Computed values

| compound | symmetry | theory | result | lab value |
|---|---|---|---|---|
| monoclinic Na2CeVF8 | P2/m | r2SCAN+U | distance to the next valence band of its spin 1.01 eV | - |
| monoclinic Cs2MnP2Se6 | P2_1/c | HSE | calculated least direct gap 2.69 eV | band gap 2.19 eV (powder, 295 K, diffuse reflectance) |
| monoclinic Cu2GaTeS2 | Cc | r²SCAN | field gradient Vzz (Ga) -3.38 ×10²¹ V/m²; field gradient's asymmetry (Ga) 0.61; quadrupole coupling size (Ga) 14.0 MHz; highest NQR line (Ga) 7.42 MHz; field gradient Vzz (Te) -19.5 ×10²¹ V/m²; field gradient's asymmetry (Te) 0.68 | - |
| monoclinic Cu2BS3 | Cc | r²SCAN | field gradient Vzz (B) 0.46 ×10²¹ V/m²; field gradient's asymmetry (B) 0.99; quadrupole coupling size (B) 0.448 MHz; highest NQR line (B) 0.258 MHz | - |
| BaTb2ZnO5 | Pnma | r²SCAN | shear modulus 67.4 GPa; Young's modulus 174 GPa; Poisson ratio 0.29; density 7.94 g/cm³; hydrostatic bulk modulus 139 GPa; universal anisotropy index 0.64 | - |
| maricite-type sodium manganese phosphate | - | r2SCAN+U | shear modulus 43.2 GPa; Young's modulus 112 GPa; Poisson ratio 0.30; density 3.59 g/cm³; hydrostatic bulk modulus 93.4 GPa; universal anisotropy index 0.49 | density 3.41 g/cm³ (natrophilite, natural mineral) |
| monoclinic YbTh(PO4)2 | C2 | r²SCAN | electrons per atom (filled shells, Th 5f) 0.6; band centre from the valence band top (filled shells, Th 5f) -6.85 eV; electrons per atom (filled shells, P 3p) 1.0; band centre from the valence band top (filled shells, P 3p) -10.16 eV; electrons per atom (filled shells, O 2p) 4.6; band centre from the valence band top (filled shells, O 2p) -7.67 eV | - |
| C14H17BrCl2N2S | P-1 | HSE | calculated least direct gap 4.60 eV; calculated band gap with spin-orbit coupling 4.57 eV | - |
| orthorhombic K2BeSiSe4 | Fddd | r2SCAN+rVV10 shifted to the HSE06 gap | onset of direct absorption at 1 per μm 3.60 eV; calculated onset above band gap 0.50 eV; onset of direct absorption at 10 per μm 4.48 eV; direct absorption at 589 nm 0.00 per μm; efficiency of an ideal solar cell 0.5 μm thick by direct absorption 0.9 % | - |
| YbAs2O6 | P-31m | r²SCAN | formation energy -1.91 eV per atom | - |
| monoclinic V3PdC | C2/m | r²SCAN | nearest neighbours (V–C) 1.96 Å; nearest neighbours (V–Pd) 2.68 Å | - |
| rhombohedral Rb4ScPu3S8 | R-3m | r2SCAN+rVV10 shifted to the HSE06 gap | calculated onset above band gap 0.00 eV; onset of direct absorption at 10 per μm 2.28 eV; direct absorption at 589 nm 0.00 per μm; efficiency of an ideal solar cell 0.5 μm thick by direct absorption 19.4 % | - |
| orthorhombic SrMgAgZn2 | Imm2 | r²SCAN | width of hyperbolic range 0.00 eV; mean interband ε2 from 800 to 2500 nm 34 | - |
| orthorhombic CaYMg6 | Amm2 | r²SCAN | volume 25.9 Å³ per atom | - |
| orthorhombic lithium cobalt arsenate (LiCoAsO4) | Pnma | r2SCAN+U | volume 10.9 Å³ per atom | - |
| tetragonal La2Pd3ZnAs4 | P-4m2 | r²SCAN | reflectance (450 nm) 48 %; reflectance (550 nm) 47 %; reflectance (633 nm) 44 %; reflectance (650 nm) 44 % | - |
| TlInPo2 | I4/mcm | r2SCAN+rVV10 shifted to the HSE06 gap | calculated onset above band gap 0.54 eV; onset of direct absorption at 10 per μm 1.57 eV; direct absorption at 589 nm 44 per μm; efficiency of an ideal solar cell 0.5 μm thick by direct absorption 8.7 % | - |
| tetragonal LaRuIrP2 | P4/nmm | r²SCAN | permittivity at 633 nm (ε1) 4.5; permittivity at 633 nm (ε2) 13 | - |
| rhombohedral CuAgGa2 | R3m | r²SCAN | states at the Fermi level 0.30 per eV per atom | - |
| tetragonal Ta4Co4Ir5 | I4/m | r²SCAN | sizes of spin moments (with spin-orbit coupling, Co) 1.71 μB; net spin moment (with spin-orbit coupling) 6.21 μB per formula unit | - |
| tetragonal SrMgBi2 | I4/mmm | r2SCAN+rVV10 | elastic constant (C11) 84.3 GPa; elastic constant (C12) 26.3 GPa; elastic constant (C13) 16.3 GPa; elastic constant (C33) 52.0 GPa; elastic constant (C44) 23.3 GPa; elastic constant (C66) 32.8 GPa | - |
| triclinic C18H12Dy2O14 | P-1 | r2SCAN+rVV10 | elastic constant (C24) 6.7 GPa; elastic constant (C25) -8.9 GPa; elastic constant (C26) -11.4 GPa; elastic constant (C34) 21.6 GPa; elastic constant (C35) -12.2 GPa; elastic constant (C36) 5.3 GPa | - |
| monoclinic KGd2CuMo4O16 | C2/c | r²SCAN | largest spin moment within a sphere 6.87 μB; best other order less best altermagnet -0.3 meV per magnetic atom | - |
| monoclinic Cs3Sc2CrSe6 | C2/m | r2SCAN+rVV10 | nearest neighbours (Cr–Se) 2.62 Å; nearest neighbours (Sc–Se) 2.73 Å; nearest neighbours (Cs–Se) 3.49 Å | - |
| orthorhombic molybdenum nickel boride | - | r²SCAN | bulk modulus 315 GPa | - |
| Ca2NiGe3 | Fmmm | r²SCAN | elastic constant (C11) 170 GPa; elastic constant (C12) 25.0 GPa; elastic constant (C13) 55.6 GPa; elastic constant (C22) 87.1 GPa; elastic constant (C23) 24.7 GPa; elastic constant (C33) 171 GPa | - |
| tetragonal Ti4Nb4Rh | I4/mmm | r²SCAN | states at the Fermi level 1.47 per eV per atom | - |
| orthorhombic Ag2MnSnSe4 | Pmn2_1 | r2SCAN+rVV10 | electrons per atom (filled shells, Sn 5p) 2.0; electrons per atom (filled shells, Se 4p) 4.8; band centre from the valence band top (filled shells, Se 4p) -2.96 eV | - |
| orthorhombic BaLaCuS3 | Pnma | r²SCAN | band centre from the valence band top (filled shells, Cu 3d) -1.57 eV; electrons per atom (filled shells, S 3p) 5.0; band centre from the valence band top (filled shells, S 3p) -2.44 eV | - |
| rhombohedral Ni3PtSe8 | R-3m | r2SCAN+rVV10 | shear modulus 16.2 GPa; Young's modulus 43.7 GPa; Poisson ratio 0.35; density 6.90 g/cm³; hydrostatic bulk modulus 37.2 GPa; universal anisotropy index 17 | - |
| trigonal Ac3Ga2CrO9 | P-3m1 | r2SCAN+U | sizes of spin moments (with spin-orbit coupling, Cr) 2.39 μB | - |
| trigonal BaLaCu2Ge2 | P-3m1 | r²SCAN | electrons per atom (filled shells, Cu 3d) 9.7; band centre from the Fermi level (filled shells, Cu 3d) -2.90 eV; electrons per atom (filled shells, Ge 4s) 1.5; band centre from the Fermi level (filled shells, Ge 4s) -8.05 eV; electrons per atom (filled shells, Ge 4p) 3.6; band centre from the Fermi level (filled shells, Ge 4p) -1.75 eV | - |